DFT results

Mg2CdSeS2 (No. 36) / Boltzmann equation in r²SCAN+rVV10 / relative coherence contribution to the lattice thermal conductivity at 300 K (BTE, r2SCAN) 2.21 % / κL anisotropy (max/min) at 300 K from the r²SCAN phonon BTE 1.34 / lowest directional κL at 300 K (r2SCAN, phonon BTE) 5.55 W/m-K / ⟨Γ/ω⟩ (phonon BTE, r2SCAN, 300 K) 1.21 % / mean phonon thermal conductivity κph at 300 K calculated using r2SCAN with van der Waals corrections 6.43 W/m-K
Mg2HgCdSe4 (I-42m) / Boltzmann equation in r²SCAN+rVV10 / relative coherence contribution to the lattice thermal conductivity at 300 K (BTE, r2SCAN) 6.00 % / κL anisotropy (max/min) at 300 K from the r²SCAN phonon BTE 1.72 / lowest directional κL at 300 K (r2SCAN, phonon BTE) 1.28 W/m-K / ⟨Γ/ω⟩ (phonon BTE, r2SCAN, 300 K) 2.50 % / mean phonon thermal conductivity κph at 300 K calculated using r2SCAN with van der Waals corrections 1.9 W/m-K
Nd2Ta2O7Cl2 (No. 12) / Boltzmann equation in r²SCAN / relative coherence contribution to the lattice thermal conductivity at 300 K (BTE, r2SCAN) 5.20 % / lattice thermal conductivity anisotropy κ_max/κ_min at 300 K (r2SCAN) 2.89 / lattice thermal conductivity along the least conductive direction at 300 K (r2SCAN) 3.74 W/m-K / mode-averaged phonon linewidth normalized by frequency at 300 K with the r2SCAN meta-GGA 1.7 % / mean κ_lat at T = 300 K obtained by solving the phonon Boltzmann equation with r2SCAN force constants 6.41 W/m-K
chalcopyrite BeSnAs2 (I-42d) / Boltzmann equation in r²SCAN+rVV10 / relative coherence contribution to the lattice thermal conductivity at 300 K (BTE, r2SCAN) 0.00 % / κL anisotropy (max/min) at 300 K from the r²SCAN phonon BTE 1.14 / lowest directional κL at 300 K (r2SCAN, phonon BTE) 23.02 W/m-K / ⟨Γ/ω⟩ (phonon BTE, r2SCAN, 300 K) 0.30 % / mean phonon thermal conductivity κph at 300 K calculated using r2SCAN with van der Waals corrections 25.2 W/m-K
TmZnAsO (P4/nmm) / Boltzmann equation in r²SCAN / relative coherence contribution to the lattice thermal conductivity at 300 K (BTE, r2SCAN) 3.00 % / κL anisotropy (max/min) at 300 K from the r²SCAN phonon BTE 2.71 / lowest directional κL at 300 K (r2SCAN, phonon BTE) 2.57 W/m-K / ⟨Γ/ω⟩ (phonon BTE, r2SCAN, 300 K) 2.60 % / mean κ_lat at T = 300 K obtained by solving the phonon Boltzmann equation with r2SCAN force constants 5.50 W/m-K / direction-averaged κL (r2SCAN, 300 K, 20 nm grains) 2.79 W/m-K
Cu3InTe4 (No. 115) / Boltzmann equation in r²SCAN+rVV10 / relative coherence contribution to the lattice thermal conductivity at 300 K (BTE, r2SCAN) 1.08 % / r2SCAN+vdW average phonon linewidth-to-frequency ratio at 300 K 1.4 %
Al2SbP (No. 122) / Boltzmann equation in r²SCAN+rVV10 / relative coherence contribution to the lattice thermal conductivity at 300 K (BTE, r2SCAN) 0.45 % / κL anisotropy (max/min) at 300 K from the r²SCAN phonon BTE 1.08 / lowest directional κL at 300 K (r2SCAN, phonon BTE) 30.23 W/m-K / ⟨Γ/ω⟩ (phonon BTE, r2SCAN, 300 K) 0.41 % / mean κ_lat at T = 300 K obtained by solving the phonon Boltzmann equation with r2SCAN force constants 31.93 W/m-K
Th3PN3 (No. 148) / Boltzmann equation in r²SCAN / relative coherence contribution to the lattice thermal conductivity at 300 K (BTE, r2SCAN) 1.66 % / κL anisotropy (max/min) at 300 K from the r²SCAN phonon BTE 1.95 / lowest directional κL at 300 K (r2SCAN, phonon BTE) 5.77 W/m-K / ⟨Γ/ω⟩ (phonon BTE, r2SCAN, 300 K) 1.09 % / mean κ_lat at T = 300 K obtained by solving the phonon Boltzmann equation with r2SCAN force constants 9.42 W/m-K
antiperovskite Mg3SbN / Boltzmann equation in r²SCAN / relative coherence contribution to the lattice thermal conductivity at 300 K (BTE, r2SCAN) 3.43 % / κL anisotropy (max/min) at 300 K from the r²SCAN phonon BTE 1.00 / lowest directional κL at 300 K (r2SCAN, phonon BTE) 8.80 W/m-K / ⟨Γ/ω⟩ (phonon BTE, r2SCAN, 300 K) 1.42 % / mean κ_lat at T = 300 K obtained by solving the phonon Boltzmann equation with r2SCAN force constants 8.80 W/m-K / direction-averaged κL (r2SCAN, 300 K, 20 nm grains) 4.33 W/m-K
Y2Sc2Tl2O (I4/mmm) / Boltzmann equation in r²SCAN / relative coherence contribution to the lattice thermal conductivity at 300 K (BTE, r2SCAN) 1.41 % / ⟨Γ/ω⟩ (phonon BTE, r2SCAN, 300 K) 1.46 %
chalcopyrite ZnSiAs2 (I-42d) / Boltzmann equation in r²SCAN+rVV10 / relative coherence contribution to the lattice thermal conductivity at 300 K (BTE, r2SCAN) 0.71 % / κL anisotropy (max/min) at 300 K from the r²SCAN phonon BTE 1.11 / lowest directional κL at 300 K (r2SCAN, phonon BTE) 21.20 W/m-K / ⟨Γ/ω⟩ (phonon BTE, r2SCAN, 300 K) 0.44 % / mean κ_lat at T = 300 K obtained by solving the phonon Boltzmann equation with r2SCAN force constants 22.80 W/m-K / direction-averaged lattice thermal conductivity κL for 20 nm grains at 300 K from dispersion-corrected r2SCAN 3.85 W/m-K; vs experiment: thermal conductivity = 14 W/(m K) (300 K)
AgGaSnSe4 (No. 82) / Boltzmann equation in r²SCAN+rVV10 / relative coherence contribution to the lattice thermal conductivity at 300 K (BTE, r2SCAN) 2.84 % / κL anisotropy (max/min) at 300 K from the r²SCAN phonon BTE 1.10 / lowest directional κL at 300 K (r2SCAN, phonon BTE) 2.02 W/m-K / ⟨Γ/ω⟩ (phonon BTE, r2SCAN, 300 K) 1.98 % / mean κ_lat at T = 300 K obtained by solving the phonon Boltzmann equation with r2SCAN force constants 2.09 W/m-K / direction-averaged lattice thermal conductivity κL for 20 nm grains at 300 K from dispersion-corrected r2SCAN 0.728 W/m-K
ScSb3Te6 (No. 166) / Boltzmann equation in r²SCAN+rVV10 / relative coherence contribution to the lattice thermal conductivity at 300 K (BTE, r2SCAN) 13.72 % / κL anisotropy (max/min) at 300 K from the r²SCAN phonon BTE 3.01 / lowest directional κL at 300 K (r2SCAN, phonon BTE) 0.63 W/m-K / ⟨Γ/ω⟩ (phonon BTE, r2SCAN, 300 K) 2.64 % / mean κ_lat at T = 300 K obtained by solving the phonon Boltzmann equation with r2SCAN force constants 1.48 W/m-K
SrIn2As2 (No. 194) / Boltzmann equation in r²SCAN / relative coherence contribution to the lattice thermal conductivity at 300 K (BTE, r2SCAN) 1.85 % / ⟨Γ/ω⟩ (phonon BTE, r2SCAN, 300 K) 0.92 %
chalcopyrite CuGaTe2 / Boltzmann equation in r²SCAN+rVV10 / relative coherence contribution to the lattice thermal conductivity at 300 K (BTE, r2SCAN) 1.21 % / κL anisotropy (max/min) at 300 K from the r²SCAN phonon BTE 1.00 / lowest directional κL at 300 K (r2SCAN, phonon BTE) 13.14 W/m-K / ⟨Γ/ω⟩ (phonon BTE, r2SCAN, 300 K) 1.00 % / mean κ_lat at T = 300 K obtained by solving the phonon Boltzmann equation with r2SCAN force constants 13.15 W/m-K; vs experiment: thermal conductivity = 5.5 W/(m K) (polycrystal, 97% dense, 300 K, absolute steady-state method)
Zn4TeSe3 (No. 160) / Boltzmann equation in r²SCAN+rVV10 / relative coherence contribution to the lattice thermal conductivity at 300 K (BTE, r2SCAN) 2.00 % / κL anisotropy (max/min) at 300 K from the r²SCAN phonon BTE 1.28 / lowest directional κL at 300 K (r2SCAN, phonon BTE) 10.22 W/m-K / ⟨Γ/ω⟩ (phonon BTE, r2SCAN, 300 K) 1.00 % / mean phonon thermal conductivity κph at 300 K calculated using r2SCAN with van der Waals corrections 12.1 W/m-K
Y2AgTe (No. 63) / Boltzmann equation in r²SCAN / relative coherence contribution to the lattice thermal conductivity at 300 K (BTE, r2SCAN) 5.82 % / ⟨Γ/ω⟩ (phonon BTE, r2SCAN, 300 K) 1.66 %
Mg2VN3 (No. 36) / Boltzmann equation in r²SCAN / relative coherence contribution to the lattice thermal conductivity at 300 K (BTE, r2SCAN) 0.99 % / κL anisotropy (max/min) at 300 K from the r²SCAN phonon BTE 1.24 / lowest directional κL at 300 K (r2SCAN, phonon BTE) 30.34 W/m-K / ⟨Γ/ω⟩ (phonon BTE, r2SCAN, 300 K) 0.78 % / κl,avg at T = 300 K (r²SCAN) 34.8 W/m-K
MgAlON (Pca21) / Boltzmann equation in r²SCAN / relative coherence contribution to the lattice thermal conductivity at 300 K (BTE, r2SCAN) 0.63 % / κL anisotropy (max/min) at 300 K from the r²SCAN phonon BTE 1.33 / lowest directional κL at 300 K (r2SCAN, phonon BTE) 57.76 W/m-K / mode-averaged phonon linewidth normalized by frequency at 300 K with the r2SCAN meta-GGA 0.3 % / mean κ_lat at T = 300 K obtained by solving the phonon Boltzmann equation with r2SCAN force constants 69.05 W/m-K
BaAl4O7 (C2/c) / Boltzmann equation in r²SCAN / relative coherence contribution to the lattice thermal conductivity at 300 K (BTE, r2SCAN) 7.91 % / mode-averaged phonon linewidth normalized by frequency at 300 K with the r2SCAN meta-GGA 1.2 % / κl,avg at T = 300 K (r²SCAN) 7.04 W/m-K
CuAuTeSe3 (No. 11) / Boltzmann equation in r²SCAN / relative coherence contribution to the lattice thermal conductivity at 300 K (BTE, r2SCAN) 3.00 % / ⟨Γ/ω⟩ (phonon BTE, r2SCAN, 300 K) 2.13 %
defect chalcopyrite ZnIn2Te4 / Boltzmann equation in r²SCAN+rVV10 / relative coherence contribution to the lattice thermal conductivity at 300 K (BTE, r2SCAN) 1.45 % / κL anisotropy (max/min) at 300 K from the r²SCAN phonon BTE 1.07 / lowest directional κL at 300 K (r2SCAN, phonon BTE) 3.37 W/m-K / ⟨Γ/ω⟩ (phonon BTE, r2SCAN, 300 K) 1.01 % / mean κ_lat at T = 300 K obtained by solving the phonon Boltzmann equation with r2SCAN force constants 3.53 W/m-K; vs experiment: thermal conductivity = 2.1 W/(m K) (300 K)
stannite-type Ag2ZnSnS4 / Boltzmann equation in r²SCAN / relative coherence contribution to the lattice thermal conductivity at 300 K (BTE, r2SCAN) 9.48 % / κL anisotropy (max/min) at 300 K from the r²SCAN phonon BTE 1.87 / lowest directional κL at 300 K (r2SCAN, phonon BTE) 0.84 W/m-K / mode-averaged phonon linewidth normalized by frequency at 300 K with the r2SCAN meta-GGA 4.0 % / mean κ_lat at T = 300 K obtained by solving the phonon Boltzmann equation with r2SCAN force constants 1.33 W/m-K
GdScS3 (No. 62) / Boltzmann equation in r²SCAN / relative coherence contribution to the lattice thermal conductivity at 300 K (BTE, r2SCAN) 13.37 % / ⟨Γ/ω⟩ (phonon BTE, r2SCAN, 300 K) 2.27 %
Ag2ZnGeTe4 (No. 82) / Boltzmann equation in r²SCAN+rVV10 / relative coherence contribution to the lattice thermal conductivity at 300 K (BTE, r2SCAN) 7.18 % / κL anisotropy (max/min) at 300 K from the r²SCAN phonon BTE 1.05 / lowest directional κL at 300 K (r2SCAN, phonon BTE) 1.21 W/m-K / ⟨Γ/ω⟩ (phonon BTE, r2SCAN, 300 K) 3.96 % / mean κ_lat at T = 300 K obtained by solving the phonon Boltzmann equation with r2SCAN force constants 1.26 W/m-K
Mn3WO6 (No. 148) / Boltzmann equation in r²SCAN / relative coherence contribution to the lattice thermal conductivity at 300 K (BTE, r2SCAN) 36.95 % / ⟨Γ/ω⟩ (phonon BTE, r2SCAN, 300 K) 6.86 %
antiperovskite Sr3SbN / Boltzmann equation in r²SCAN+rVV10 / relative coherence contribution to the lattice thermal conductivity at 300 K (BTE, r2SCAN) 7.15 % / κL anisotropy (max/min) at 300 K from the r²SCAN phonon BTE 1.00 / lowest directional κL at 300 K (r2SCAN, phonon BTE) 2.78 W/m-K / ⟨Γ/ω⟩ (phonon BTE, r2SCAN, 300 K) 3.39 % / mean κ_lat at T = 300 K obtained by solving the phonon Boltzmann equation with r2SCAN force constants 2.78 W/m-K
Cu2InAlS4 (I-4) / Boltzmann equation in r²SCAN / relative coherence contribution to the lattice thermal conductivity at 300 K (BTE, r2SCAN) 2.05 % / κL anisotropy (max/min) at 300 K from the r²SCAN phonon BTE 1.10 / lowest directional κL at 300 K (r2SCAN, phonon BTE) 5.88 W/m-K / ⟨Γ/ω⟩ (phonon BTE, r2SCAN, 300 K) 3.58 % / mean κ_lat at T = 300 K obtained by solving the phonon Boltzmann equation with r2SCAN force constants 6.29 W/m-K
GaGeO3 (No. 162) / Boltzmann equation in r²SCAN / relative coherence contribution to the lattice thermal conductivity at 300 K (BTE, r2SCAN) 1.58 % / κL anisotropy (max/min) at 300 K from the r²SCAN phonon BTE 1.49 / lattice thermal conductivity along the least conductive direction at 300 K (r2SCAN) 20.09 W/m-K / ⟨Γ/ω⟩ (phonon BTE, r2SCAN, 300 K) 1.28 % / mean κ_lat at T = 300 K obtained by solving the phonon Boltzmann equation with r2SCAN force constants 26.68 W/m-K
Ga4SnSb2Te (No. 121) / Boltzmann equation in r²SCAN+rVV10 / relative coherence contribution to the lattice thermal conductivity at 300 K (BTE, r2SCAN) 1.08 % / κL anisotropy (max/min) at 300 K from the r²SCAN phonon BTE 1.10 / lowest directional κL at 300 K (r2SCAN, phonon BTE) 13.46 W/m-K / r2SCAN+vdW average phonon linewidth-to-frequency ratio at 300 K 0.8 % / mean κ_lat at T = 300 K obtained by solving the phonon Boltzmann equation with r2SCAN force constants 14.34 W/m-K
Bi3Se4Br (No. 12) / Boltzmann equation in r²SCAN+rVV10 / relative coherence contribution to the lattice thermal conductivity at 300 K (BTE, r2SCAN) 15.19 % / κL anisotropy (max/min) at 300 K from the r²SCAN phonon BTE 3.07 / lowest directional κL at 300 K (r2SCAN, phonon BTE) 0.46 W/m-K / ⟨Γ/ω⟩ (phonon BTE, r2SCAN, 300 K) 3.09 % / mean κ_lat at T = 300 K obtained by solving the phonon Boltzmann equation with r2SCAN force constants 0.84 W/m-K
ZnAl4As4Se (No. 160) / Boltzmann equation in r²SCAN / relative coherence contribution to the lattice thermal conductivity at 300 K (BTE, r2SCAN) 0.43 % / κL anisotropy (max/min) at 300 K from the r²SCAN phonon BTE 1.87 / lowest directional κL at 300 K (r2SCAN, phonon BTE) 14.81 W/m-K / ⟨Γ/ω⟩ (phonon BTE, r2SCAN, 300 K) 0.51 % / κl,avg at T = 300 K (r²SCAN) 23.4 W/m-K